Crystal & Symmetry & System & Theory & Remark & Result & expt. \\
\hline
NbVCN & No. 156 & -1.5% (0001) biaxial strain & PET-OMat-S (machine-learned potential) & - & energy relative to the unstrained cell 7.931 meV/atom; mean in-plane stress, positive in tension -8.773 GPa & - \\
NiHfGeSi & No. 6 & - & rSCAN & - & density of states within about 0.2 eV of the Fermi level 0.479 states/eV per atom & - \\
PtPd2NiGe4 & Pm & -1.5% biaxial strain in the (001) plane & PBE & - & density of states within about 0.2 eV of the Fermi level 0.352 states/eV per atom; energy relative to the unstrained cell 3.871 meV/atom; mean in-plane stress, positive in tension -2.580 GPa & - \\
GeSb$_{2}$Se$_{4}$ & - & two-dimensional (2D) nanosheet & HSEsol & doubtful & electron affinity 4.8 eV & - \\
NaMnO2 & P-1 & +0.5% uniaxial strain along [001] & r2SCAN & - & largest spin moment on one atom 3.220 μB & unstrained NaMnO2 (P-1): ordered moment = 2.92 μB (for Mn, neutron powder diffraction) \\
Mg$_{3}$SiGe$_{2}$N$_{6}$ & No. 159 & - & PBEsol & - & volume 12 Å³ per atom & - \\
InBSF$_{4}$ & No. 216 & at the lattice parameters of InBSeF$_{4}$ & PBE & doubtful & density of states within about 0.2 eV of the Fermi level 0.129 states/eV per atom & - \\
ordered Ta$_{0.5}$Nb$_{0.5}$W & No. 216 & under 12 GPa & PBEsol & - & density of states within about 0.2 eV of the Fermi level 0.598 states/eV per atom; mean Fermi velocity 7.757 10⁵ m/s & - \\
RuZrSi & No. 189 & [1$\bar{1}$00]–[11$\bar{2}$0] shear strain: +2.25% & SCAN & - & density of states within about 0.2 eV of the Fermi level 0.403 states/eV per atom & - \\
ordered AlP$_{0.8}$As$_{0.2}$ & No. 82 & - & PBEsol & - & hole mass (harmonic mean over directions) 0.326 m_e & - \\
HfMoO4 & Pc & - & MACE-MPA-0 (machine-learned potential) & - & bulk modulus 212 GPa & - \\
ScInN2 & R-3m & -1.2% uniaxial strain along [1-100] & PBE & - & static permittivity 47 & - \\
Fe2Co & Fmmm & - & optB86b-vdW & - & theoretical band gap 0.0 eV & - \\
Al$_{6}$Cu$_{2}$Ni & No. 164 & - & PET-OMat-S (machine-learned potential) & - & elastic constant C44 38.69 GPa; Poisson's ratio (Hill average) 0.320; longitudinal speed of sound in a polycrystal 6.058 km/s; transverse speed of sound in a polycrystal 3.120 km/s; elastic Debye temperature 414.7 K & - \\
D023 zirconium trialuminide & - & +1% (001) biaxial strain & PBEsol & - & volume 17 Å³ per atom & unstrained ZrAl3 (I4/mmm): volume = 17.34 Å³/atom (diffraction) \\
LiNCO & R3m & - & HSE06@PBE & - & theoretical smallest direct gap 6.387 eV & - \\
ordered In$_{0.25}$Sc$_{0.75}$N & No. 187 & [11$\bar{2}$0]–[0001] shear strain: +0.75% & PBE & - & mean distance to the nearest neighbour 2.162 Å; shortest distance from N to its first shell of neighbours 2.162 Å; longest distance from N to its first shell of neighbours 2.406 Å & - \\
FeMnAs & No. 189 & - & AM05 & - & largest spin moment on one atom 3.013 μB & FeMnAs (tetragonal, P4/nmm): ordered moment = 3.6 μB (for Mn, 290 K) \\
BiNaO$_{2}$ & No. 166 & - & LDA & without LO-TO splitting & top optical phonon 416 cm⁻¹ & - \\
hexagonal indium mononitride & - & - & optB88-vdW & - & bulk modulus 121 GPa & bulk modulus = 139 GPa (wurtzite, X-ray) \\
Mg3Cd4HgSe8 & Pm & - & LDA & - & mean electron mass 0.09 electron masses & - \\
tetradymite-type Sb2SeTe2 & R-3m & +0.8% biaxial strain in the (0001) plane & PBE+D3(BJ) & - & volume 30 Å³ per atom & unstrained Sb2SeTe2 (R-3m): volume = 30.32 Å³/atom (302 K, diffraction) \\
VTaN$_{2}$ & No. 156 & -3% (0001) biaxial strain & LDA & - & density of states within about 0.2 eV of the Fermi level 0.342 states/eV per atom; mean Fermi velocity 2.326 10⁵ m/s & - \\
LaGeGa & No. 119 & - & LDA & - & density of states within about 0.2 eV of the Fermi level 0.338 states/eV per atom & - \\